DFT results

With r2SCAN+rVV10, we obtain for BiLa₂Te (R3̄m) a cell volume per atom of 35.1 Å3/atom.
With r2SCAN+rVV10, we obtain for MnP-type FeAs (Pnma) a cell volume per atom of 13.7 Å3/atom. When it is measured, the volume is 13.82 Å³/atom (diffraction).
With r2SCAN+rVV10, we obtain for Nb2C (Pnma) a cell volume per atom of 14.0 Å3/atom.
Calculations on SiAs4S8 (F-43m) with r2SCAN+rVV10 yield a cell volume per atom of 21.8 Å3/atom.
Calculations on Ag16Be8Sn8CTe32 (P1) (no spin) with r2SCAN+rVV10 yield a cell volume per atom of 29.3 Å3/atom.
With DFT (r2SCAN), we obtain for Pt₃Pd₄ (C2/m) a cell volume per atom of 15.4 Å3/atom.
With r2SCAN+rVV10, we obtain for OsBa₃N₃ (P6₃/m) a cell volume per atom of 22.9 Å3/atom.
With HSE06+D3, we obtain for SnKSb (P6₃mc) a cell volume per atom of 34.1 Å3/atom. As measured, SnKSb (P63mc) has a volume of 35.89 Å³/atom (diffraction).
Calculations on In₃Sr₇N₂ (Cmmm) with DFT (r2SCAN) yield a cell volume per atom of 30.0 Å3/atom.
With DFT (r2SCAN), we obtain for Hf₂N₂S (P3̄m1) a cell volume per atom of 14.2 Å3/atom.
With hybrid DFT (HSE06), we obtain for thortveitite-type In₂Si₂O₇ a cell volume per atom of 12.0 Å3/atom. In experiments on In2Si2O7 (C2/m), the volume is 11.89 Å³/atom (300 K, diffraction).
Calculations on ZnNi₆Mn (P4/mmm) with DFT (r2SCAN) yield a cell volume per atom of 11.1 Å3/atom.
With DFT (r2SCAN), we obtain for RuAl₃₅N₃₆ (P3m1) a cell volume per atom of 10.5 Å3/atom.
Calculations on WVO₄ (Pbcn) with r2SCAN+U yield a cell volume per atom of 10.6 Å3/atom.
Calculations on PbNiY (P6₃mc) with DFT (r2SCAN) yield a cell volume per atom of 21.5 Å3/atom.
With DFT (r2SCAN), we obtain for MoYNF (Pnma) (no spin) a cell volume per atom of 16.1 Å3/atom.